1. T2-MgAl2C2 (P-3m1), +1.6% biaxial strain in the (11-20) plane, other dimensions held: PBEsol mean distance to the nearest neighbour 2.116 Å, shortest distance from C to its first shell of neighbours 2.016 Å, longest distance from C to its first shell of neighbours 2.216 Å
2. LiCuGa2Te4 (No. 82): PBEsol volume 27.9 Å³/atom
3. TaVN (No. 129): PBEsol formation energy -0.99 eV/atom
4. Ta3WC2 (No. 156): r2SCAN (remark: without LO-TO splitting) highest zone-center phonon 662 cm-1
5. vanadium diantimonide (No. 140), using the TiSb2 cell parameters: PBEsol resistivity times mean free path, ρλ (mean over directions) 15.54 10⁻¹⁶ Ω m², resistivity times mean free path, ρλ (in the basal plane) 17.96 10⁻¹⁶ Ω m², resistivity times mean free path, ρλ (along c) 12.24 10⁻¹⁶ Ω m²
6. LaRuSi (No. 129): PBEsol resistivity from phonons at 300 K (in the basal plane) 50.14 μΩ cm, resistivity from phonons at 300 K (along c) 35.56 μΩ cm, electron-phonon coupling constant λ 0.441, electrons' mean free path at 300 K 3.671 nm
7. cubic boron monoarsenide (No. 216), (111) plane strained biaxially by -2.4%: HSE06 theoretical smallest direct gap 3.718 eV [experiment: unstrained BAs (zinc blende, F-43m): smallest direct gap = 4.12 eV (300 K, spectroscopic ellipsometry)]
8. TiHfCAs (No. 156): revPBE density of states within about 0.2 eV of the Fermi level 0.735 states/eV per atom, mean Fermi velocity 2.646 10⁵ m/s
9. magnesium monoxide, +2% biaxial strain in (111), no Poisson relaxation: PBE energy relative to the unstrained cell 9.001 meV/atom, mean in-plane stress, positive in tension 7.145 GPa
10. delta-AuSn (No. 194), (11-20) plane strained biaxially by +1.6%: PBEsol electron-phonon coupling constant λ 0.493, electrons' mean free path at 300 K 10.36 nm
11. ScInGaN3 (No. 156): PET-MAD-S 1.6+D3(BJ) (machine-learned potential) shear modulus (Hill average) 110.3 GPa, Young's modulus (Hill average) 284.3 GPa, elastic constant C11 403.1 GPa, elastic constant C12 160.8 GPa, elastic constant C13 113.0 GPa, elastic constant C33 436.5 GPa
12. AlBP2 (No. 156), (11-20) plane strained biaxially by +0.5%: r2SCAN hole mass (harmonic mean over directions) 0.410 m_e
13. Ti2VCN2 (No. 139): r2SCAN lowest optical phonon at the zone centre (negative if imaginary) 227.3 cm⁻¹
14. AgCuRu (No. 156): optB88-vdW volume 14.5 Å³/atom
15. B3AlP4 (P3m1): PET-OMAD-S (machine-learned potential) volume 13.4 Å³/atom
16. WNbC2 (No. 25), using the WVC2 cell parameters: PBEsol mean distance to the nearest neighbour 2.127 Å, mean distance from the Nb site to its 6 nearest neighbours 2.168 Å